First-principles data

PW91 predicts that 1T-iron dichloride has a magnetic moment per atom of 1.3 μ_B/atom. Experiment gives FeCl2 (R-3m) a saturation moment per atom of 1.467 μB (single crystal, in a saturating field, 4.2 K, saturation magnetisation above the metamagnetic transition).
PBEsol gives NiCoPd2 (space group #156) a magnetic moment per atom of 0.8 μ_B/atom.
LDA gives CuCo2 (space group #140) a magnetic moment per atom of 1.1 μ_B/atom.
PBEsol gives vanadium(II) selenide (VSe) (space group #63) (at p = 2 GPa) a magnetic moment per atom of 0.0 μ_B/atom.
r2SCAN gives bcc elemental iron (space group #229) a magnetic moment per atom of 2.6 μ_B/atom. As measured, it has a saturation moment per atom of 2.2 μB (bcc).
PBEsol predicts that NaFeO2 (space group R-3m) (+1.6% uniaxial strain along [0001], other dimensions held) has a magnetic moment per atom of 0.2 μ_B/atom.
WC predicts that MoNi (space group #187) (lattice parameters set to NiFe values) has a magnetic moment per atom of 0.0 μ_B/atom.
r2SCAN predicts that Pt2Gd (space group #227) has a magnetic moment per atom of 0.0 μ_B/atom. When it is measured, the net moment is 2.33 μB/atom (roughly, by magnetic measurements).
LDA gives manganese monoarsenide (MnAs) (space group #62) (-1% isotropic strain within the (001) plane) a magnetic moment per atom of 0.8 μ_B/atom. Experiment gives unstrained MnAs (phase not stated) a saturation moment per atom of 1.7 μB (saturation moment at 0 K).
r2SCAN gives VInSe4 (space group #14) (alternating spin-up and spin-down (001) planes) a magnetic moment per atom of 0.0 μ_B/atom.
PBE+U predicts that Mn2Tl3Na11O9 (space group #143) has a magnetic moment per atom of 0.4 μ_B/atom.
PBEsol predicts that PtCo6Mn (space group #123) (+1.5% isotropic strain within the (100) plane) has a magnetic moment per atom of 1.3 μ_B/atom.
PBE gives cubic perovskite lanthanum cobaltate (at p = 6 GPa) a magnetic moment per atom of 0.3 μ_B/atom. When LaCoO3 (phase not stated) is measured, the saturation moment per atom is 0.14 μB (epitaxial film under tensile strain).
PBEsol predicts that PdMn (space group Pm-3m) (at 10 GPa) has a magnetic moment per atom of 2.2 μ_B/atom.
PBE gives Cr3SnN (space group R-3m) (-1% biaxial strain in the (11-20) plane) a magnetic moment per atom of 0.0 μ_B/atom.
PBE gives Fe9Si4C2 (space group #121) a magnetic moment per atom of 0.0 μ_B/atom.
HSEsol gives V3MoSe8 (space group #12) a magnetic moment per atom of 0.4 μ_B/atom.
LDA gives VBrCl (space group #8) (at p = 0.5 GPa) a magnetic moment per atom of 0.0 μ_B/atom.
LDA gives FeMoPBi (space group P3m1) (+1.12% shear strain between [0001] and [1-100]) a magnetic moment per atom of 0.0 μ_B/atom.
PBEsol predicts that NiPtFeMn (space group #47) (remark: not the ground state) has a magnetic moment per atom of 1.4 μ_B/atom.
PBEsol gives Ni2Co4Ru (space group #8) ((010)-plane biaxial strain: +1.6%, cell clamped out of plane) a magnetic moment per atom of 1.1 μ_B/atom.
PBEsol gives AlRuCo (space group #216) a magnetic moment per atom of 0.7 μ_B/atom.
SCAN gives AlInCo4Ru2 (space group #166) a magnetic moment per atom of 1.2 μ_B/atom.
r2SCAN gives PtNi (space group #166) a magnetic moment per atom of 0.6 μ_B/atom. Measurements on PtNi (disordered, Fm-3m) find a saturation moment per atom of 0.25 μB (disordered, vibrating sample magnetometer).
PBE+U gives In3Au3Gd (space group #59) a magnetic moment per atom of 0.0 μ_B/atom.
LAK gives LuRh2Mn (space group #225) a magnetic moment per atom of 1.1 μ_B/atom.
PBEsol predicts that NiPdCoMn (space group #25) has a magnetic moment per atom of 1.6 μ_B/atom.
PBEsol predicts that NbVO4 (space group #119) (+1% isotropic strain within the (100) plane) has a magnetic moment per atom of 0.3 μ_B/atom.
PBE gives Bi3CuMn3Hf2 (space group #193) a magnetic moment per atom of 1.1 μ_B/atom.
mBJ predicts that manganese diiodide (MnI2) (space group #12) (+3.6% [010] uniaxial strain) has a magnetic moment per atom of 0.0 μ_B/atom.
PBE+rVV10L gives VCrO3 (space group #146) a magnetic moment per atom of 0.5 μ_B/atom.
SCAN gives CoMnGe (space group #194) a magnetic moment per atom of 1.3 μ_B/atom. As measured, it has a saturation moment per atom of 0.9267 μB (hexagonal Ni2In-type, literature measurement).